DFT results

triclinic Rh2Ca13 [No. 2] by r2SCAN+rVV10 -> average energy of a set of vacancies 0.88 eV
tetragonal Mo2TaO6 [No. 102] by r2SCAN+U -> theoretical VBM–CBM gap 0.94 eV
monoclinic WNbS4 [No. 6] by r2SCAN+rVV10 -> exfoliation energy 24.76 meV Å⁻²
hexagonal Sn3Zr5Si(10-10) [No. 193] by r2SCAN -> vacuum work function 4.31 eV
tetragonal SnZn2GeP4 [No. 82], point defect Ge_i by the study of a defect in DD-RSH-CAM (with r2SCAN's lattice and size correction) -> donor level below the CBM (DD-RSH-CAM) 1.22 eV, depth of the deepest CTL from the closest band edge (DD-RSH-CAM functional) 0.82 eV
AgMg2InSe4 [Pmn21] by a hybrid's calculation of manganese's light (HSE06 ΔSCF on r2SCAN+U's structure, scaled to measurement) -> photon energy of Mn(II) emission 2.144 eV
SrMg6Sn2 [P4/mmm] by r2SCAN -> ΔEf -0.26 eV atom⁻¹
monoclinic NbO2 (niobium dioxide) [No. 14] by DD-r2SCANH with spin-orbit coupling -> theoretical VBM–CBM gap 1.01 eV; vs experimental value: NbO2 (I41/a): band gap = 0.88 eV
cubic FeTeSe [No. 198] by r2SCAN -> ΔEf -0.14 eV atom⁻¹
Pb2Bi2Po2S3 [P-3m1] by HSE06 (remark: without spin-orbit coupling) -> theoretical VBM–CBM gap 0.64 eV
CrTa11N12 [R32], (10-10) surface by PBEsol -> surface energy γ 3.07 J m⁻²
alpha-trititanium pentoxide by r2SCAN+U -> maximum magnetic moment on an individual atom 0.69 Bohr magnetons, μ0M 0.00 T, lowest energy among non-FM spin configurations, referenced to FM -3 meV per magnetic atom
tetragonal BeCd3Se4 [No. 121] by r2SCAN+rVV10 -> hydrogenic donor ionization energy ED 21.0 meV, donor Bohr radius 35.4 Å, static relative permittivity εr screening a point charge 9.7
GeNb2O6 [C2/c], Ag on Ge's site by the study of a defect (r2SCAN, along one configuration coordinate) -> FWHM of the defect emission band at 300 K 0.59 eV, defect electron-phonon coupling strength (Huang-Rhys S) 13.4
orthorhombic Rh5BaP2(103) [No. 71] by the study of adsorption in HSE06+D4 (starting from r2SCAN's structures) -> energy of adsorption of hydrogen from D4-corrected HSE06 -0.90 eV, CO adsorption energy (HSE06+D4) -2.40 eV, E_ads(H) − E_ads(CO) (HSE06+D4) 1.50 eV
orthorhombic TaAsO4(010) [No. 52] by r2SCAN -> surface energy γ 0.01 J m⁻²
cubic Ti7HfN8 [No. 225] by r2SCAN+rVV10 -> theoretical VBM–CBM gap 0.00 eV
orthorhombic Cu4Pd3Mn(112) [No. 71] by r2SCAN -> surface energy γ 1.70 J m⁻²
orthorhombic SnBa2 [No. 62] by r2SCAN+rVV10 -> bulk modulus B 22 GPa
α-uranium by r2SCAN -> magnetization M 0.00 μB per atom
monoclinic CaAl2O4 (monocalcium aluminate) [No. 11], compare: mixture by RPBE -> V0 (RPBE) 10.93 Å^3/atom, RPBE enthalpy of formation ΔHf at 0 K -2.824 eV atom⁻¹; vs experimental value: CaAl2O4 (P21/c): volume = 12.76 Å³/atom (diffraction); CaAl2O4 (amorphous): formation enthalpy = -545 kcal/mol, or -3.38 eV/atom (298 K, glass)
tetragonal TcTa7Ba8O16N8 [No. 99] by r2SCAN -> ΔEf -2.50 eV atom⁻¹
Ti4AlN3 MAX phase by r2SCAN -> γ (most stable face and termination) 1.91 J m⁻², WF of the most easily formed facet in its most stable termination 3.49 eV
defect chalcopyrite Al2HgSe4 by r2SCAN+rVV10 -> lowest E_f (antisite pair) 0.59 eV
monoclinic MnAsS3 [No. 12] by HSE06 -> theoretical VBM–CBM gap 2.36 eV
PrTh [R-3m] by r2SCAN+D4 -> G 19 GPa, Young's modulus of elasticity 50 GPa
RuSe2 [Pa-3] by r2SCAN -> ρ 8.08 g/cm³, energy relative to the most stable decomposition products -186 meV atom⁻¹, E_coh 4.31 eV atom⁻¹; vs experimental value: density = 8.25 g/cm³ (pyrite), cohesive energy = 4.59 eV per atom (heats of formation)
wurtz-stannite CdAg2SiS4, point defect Cu_Ag by r2SCAN, against HSE06's band edges -> donor ionisation energy (EC − ED) 2.00 eV, deepest defect transition level, from the nearer of the VBM and CBM 0.20 eV, defect luminescence band maximum 1.78 eV, classical capture barrier 3.65 eV
tetragonal PtSmSi [No. 109] by r2SCAN -> ΔEf -1.26 eV atom⁻¹
rhombohedral TaTi3C2N2 [No. 166] by r2SCAN -> ΔEf -1.41 eV atom⁻¹
monoclinic Ta2Te3 [No. 12] by optB86b-vdW -> ΔEf -0.34 eV atom⁻¹
kotulskite (PdTe) [P63/mmc], (20-21) surface by PBEsol -> vacuum work function 4.77 eV